Computed values

Compound & Symmetry & Case & Method & Remark & Result & lab value \\
\hline
AgCo4Fe2Si & R-3m & - & PBEsol & - & electronic density of states near the Fermi level (within about 0.2 eV) 0.438 states/eV per atom; spin polarization around the Fermi energy 0.31 %; maximum atom-resolved spin moment 2.651 Bohr magnetons & - \\
HfN2W & P-6m2 & - & PBE & without LO-TO splitting & highest optical phonon frequency at Γ 566 cm^-1 & - \\
Ir2Ru & Amm2 & keeping the RuCo2 lattice & LDA & - & mean nearest-neighbour distance 2.459 angstrom; mean distance between the iridium site and the 12 closest atoms 2.498 angstrom & - \\
Sr2AlBiO6 & Fm-3m & - & PBEsol & - & V/N 12.5 Å^3/atom & - \\
InSe & I4/mcm & on the lattice of InTe & r2SCAN & without LO-TO splitting & highest optical phonon frequency at Γ 214 cm^-1 & unstrained InSe (γ (3R), R3m): highest zone-centre phonon 225 cm⁻¹ (single crystal, A1 nonpolar mode, Raman scattering) \\
Sr4Fe6TeO16 & Fmm2 & - & PBE+U & - & V/N 18.9 Å^3/atom & - \\
CFKO3Sr & P-6m2 & +1.5% uniaxial deformation along [0001], cell otherwise fixed & PBEsol & - & calculated electronic band gap 4.10 eV & unstrained CFKO3Sr (P-6m2): optical gap 6.36 eV (single crystal, UV transmission cut-off wavelength) \\
Cl9CsW3 & P-3 & (0001) biaxial strain, ε = -1.6% & r2SCAN & - & calculated electronic band gap 0.00 eV & - \\
Ru & Fm-3m & - & PET-OMAD-S (machine-learned potential) & - & V/N 13.4 Å^3/atom & Ru (P63/mmc): volume 13.57 Å³/atom (diffraction) \\
Be5Sc & P6/mmm & (0001) biaxial strain, ε = -1% & PET-MAD-S 1.6 (machine-learned potential) & - & V/N 10.2 Å^3/atom & - \\
Ge2SiSn & P3m1 & +2.4% [11-20] uniaxial strain & AM05 & - & calculated electronic band gap 0.00 eV & - \\
CdTe & - & - & r2SCAN & - & K0 41 GPa & bulk modulus 42.5 GPa (zincblende, ultrasonic) \\
Ag2Ni3P & R-3m & - & PET-OMat-S (machine-learned potential) & - & G_VRH 54.79 GPa; VRH Young's modulus 146.3 GPa; elastic stiffness constant C11 198.0 GPa; elastic stiffness constant C12 103.9 GPa; elastic stiffness constant C13 112.9 GPa; elastic stiffness constant C33 299.5 GPa & - \\
alpha-N4Si3 & P31c & +1% biaxial strain parallel to (0001), zero out-of-plane strain & PBE & - & CBM effective mass 0.57 m₀ & N4Si3 (amorphous): electron mass 0.5 m_e (film, approximate value) \\
TiSeTe & Pm & on the lattice of MoSeTe & optB88-vdW & - & electronic density of states near the Fermi level (within about 0.4 eV) 0.464 states/eV per atom & - \\
GeSi & Cm & +1.6% biaxial strain parallel to (010), zero out-of-plane strain & PBE & - & elastic strain energy 6.378 meV per atom; average in-plane stress (tensile positive) 2.807 GPa & - \\
argutite (GeO2) & - & +1.6% [100] uniaxial strain & rigid-ion Morse (force field) & - & elastic strain energy 2.466 meV per atom; σ (uniaxial, tension positive) 5.241 GPa & - \\
Cd6Se5Te & P3m1 & - & Stillinger-Weber (force field) & - & K0 51 GPa & - \\
AgAuCu & I4mm & pressure: 16 GPa & PBEsol+D3(BJ) & - & V/N 13.4 Å^3/atom & - \\
Al2Be2CuZn & Pm & - & PET-OMat-S (machine-learned potential) & - & E_f 0.13 eV/atom & - \\
Li2O4SiSr & P3121 & - & PBEsol & - & V/N 11.3 Å^3/atom & - \\
PbSeSnTe & P21/m & +2.4% biaxial strain parallel to (100), zero out-of-plane strain & PBEsol & - & average in-plane stress (tensile positive) 2.134 GPa & - \\
L12 Fe3Ni & Pm-3m & -0.5% [001] uniaxial strain & PBEsol & - & V/N 10.5 Å^3/atom & - \\
N7Ti4Zr3 & Immm & (100) biaxial strain, ε = -2% & PET-OMat-S (machine-learned potential) & - & V/N 10.5 Å^3/atom & - \\
BaNaO6V2 & P4/mmm & - & PBE+U & - & V/N 11.7 Å^3/atom & - \\
CoCu3 & R-3m & - & EAM (force field) & - & K0 134 GPa & - \\
CuO2Zn & Pmma & - & LDA & - & electronic density of states near the Fermi level (within about 0.2 eV) 0.349 states/eV per atom & - \\
Cd3HgTe4 & P-43m & pressure: 2 GPa & PBEsol & - & V/N 32.9 Å^3/atom & - \\
GeIn2O7Si & C2/m & ordering with C2/m symmetry, 100% of pairs unlike & PBEsol & doubtful: it includes the strain energy of another functional's geometry & energy relative to the ordered Cm structure 0.489 meV per atom & - \\
Ba2O6TiZr & P4mm & (001) biaxial strain, ε = -1.5% & PET-MAD-S 1.6 (machine-learned potential) & - & V/N 13.7 Å^3/atom & - \\
Nb3S8Ta & P2/m & (001) biaxial strain, ε = -0.75% & PBEsol & - & longest Nb–neighbour distance in the first coordination sphere 2.498 angstrom; (001) out-of-plane strain 0.734 % & - \\
MnSe & R-3m & - & HSE06 & - & net magnetic moment μ 0.00 μ_B/atom & - \\